CoAu2(CN)8·8H2O (P-1): calculated and measured properties

Volume. Measurements give 12.53 Å³/atom (293 K, diffraction). Calculations give 11.73 Å³/atom with r²SCAN+rVV10.